{"formula": "CrV₂ZnN", "sg": "P4/mmm", "case": "lattice fixed to that of CrFe₂ZnN", "xc": "AM05", "total magnetic moment per atom [μB/atom]": 0.0}
{"formula": "germanium(IV) sulfide", "sg": "P3₁21", "xc": "rev-vdW-DF2", "volume per atom [A^3/atom]": 23, "experiment": "GeS2 (I-42d): volume = 22.88 Å³/atom (diffraction)"}
{"formula": "LaMnRuP2", "sg": "C2", "xc": "vdW-DF3-opt1", "calculated band gap [eV]": 0.0}
{"formula": "calcium bismuth tantalate", "sg": "I4/mmm", "xc": "DFT-HSE06", "calculated minimum direct band gap [eV]": 4.123, "median optical transition energy [eV]": 7.965}